DFT results

tetragonal VLaLiO₄ (space group No. 129), spins ferromagnetic
functional: GGA-PBE
formation energy: -2.7 eV per atom

alpha-AlLiO₂ (space group No. 166)
functional: r2SCAN+D3(BJ)
volume: 8 Å³ per atom
measured: AlLiO2 (P41212): volume 10.52 Å³/atom (diffraction)

KNa2Cl3 (space group Immm), +3% uniaxial strain along [100]
functional: DFT-LDA
energy relative to the unstrained cell: 2.011 meV/atom
uniaxial stress, positive in tension: 0.934 GPa

MnP-type PdSi (space group Pnma)
functional: GGA-PBE
density of states within about 0.4 eV of the Fermi level: 0.285 states/eV per atom

tetragonal Ni₂SO (space group No. 123)
functional: GGA-PBE
remark: doubtful; without LO-TO splitting
highest zone-center phonon frequency: 384 cm⁻¹

BaSrTi2O6 (space group Fm-3m), +1% uniaxial strain along [110]
functional: DFT-LDA
remark: doubtful
hole mass (harmonic mean over directions): 1.151 m_e

LaCuSbCl (space group R3m)
functional: PET-MAD-S 1.6 (machine-learned potential)
volume: 37 Å³ per atom

trigonal Pb₂SbNbTe₆ (space group No. 164)
functional: r²SCAN
density of states within about 0.2 eV of the Fermi level: 0.541 states/eV per atom

WSeTe (space group P-6m2), -1.5% biaxial strain in the (0001) plane
functional: r2SCAN+D3(BJ)
calculated band gap: 0.8 eV

Zr2NbWC4 (space group C2/m), +2.4% uniaxial strain along [100]
functional: r²SCAN
lattice constant a: 10.98 Å
lattice constant b: 3.190 Å
lattice constant c: 5.537 Å
density: 8.825 g/cm³
mean distance to the nearest neighbour: 2.249 Å
shortest distance from Zr to its first shell of neighbours: 2.321 Å

C15 SrPd2 (space group Fd-3m), on the lattice of CaPd2
functional: r²SCAN
Poisson's ratio (Hill average): 0.340
longitudinal speed of sound in a polycrystal: 4.647 km/s
transverse speed of sound in a polycrystal: 2.289 km/s
elastic Debye temperature: 287.3 K

rhombohedral ordered Mg₀.₅Zn₀.₅O (space group No. 160), -1.5% biaxial strain in the (0001) plane
functional: GGA-PBE
lowest optical phonon at the zone centre (negative if imaginary): 113.1 cm⁻¹
mean electronic relative permittivity: 3.789
long-wavelength refractive index (mean over directions): 1.947

cubic ordered Mg₀.₅Cd₀.₅Ag (space group No. 225)
functional: RPBE
density of states within about 0.2 eV of the Fermi level: 0.280 states/eV per atom
mean Fermi velocity: 13.41 10⁵ m/s

monoclinic Ti₃TaSi₄ (space group No. 6)
functional: vdW-DF-cx
volume: 15 Å³ per atom

La8N4S3Se3 (space group Pm)
functional: GGA-PBE
remark: doubtful: it includes the strain energy of another functional's geometry
formation energy: -1.9 eV per atom

InNiBr3 (space group Pnma)
functional: GGA-PBE
largest spin moment on one atom: 1.369 μB

CuF₂, sheet, -1.2% biaxial strain in its plane
functional: r²SCAN
calculated band gap: 1.5 eV

rhombohedral Ge₉Si₅ (space group No. 160), +1.6% biaxial strain in the (0001) plane, other dimensions held
functional: MACE-MPA-0 (machine-learned potential)
energy relative to the unstrained cell: 6.329 meV/atom
mean in-plane stress, positive in tension: 2.734 GPa

rock-salt PbTe (space group Fm-3m)
functional: PET-OMat-S (machine-learned potential)
volume: 35 Å³ per atom
measured: volume 33.90 Å³/atom (diffraction)

tetragonal BiCuCs₂Cl₆ (space group No. 123)
functional: PET-MAD-S 1.6 (machine-learned potential)
bulk modulus: 30 GPa

YMg3Si2 (space group P6/mmm), at 1.5 GPa
functional: r²SCAN
calculated band gap: 0.0 eV

WC-type NbN (space group P-6m2)
functional: GGA-PBE
formation energy: -1.2 eV per atom
measured: NbN (phase not stated): formation enthalpy -235.1 kJ/mol, or -1.218 eV/atom (298 K)

ThCr2Si2-type Ru₂BaAs₂ (space group No. 139)
functional: GGA-PBE
lattice constant a: 4.195 Å
lattice constant c: 12.33 Å
density: 7.489 g/cm³
mean distance to the nearest neighbour: 2.648 Å
shortest distance from Ba to its first shell of neighbours: 3.491 Å
longest distance from Ba to its first shell of neighbours: 4.324 Å
measured: a = 4.152, c = 12.25 Å (ThCr2Si2-type tetragonal, 300 K, powder XRD)

AgCrWS4 (space group P2/m)
functional: MACE-MPA-0 (machine-learned potential)
volume: 22 Å³ per atom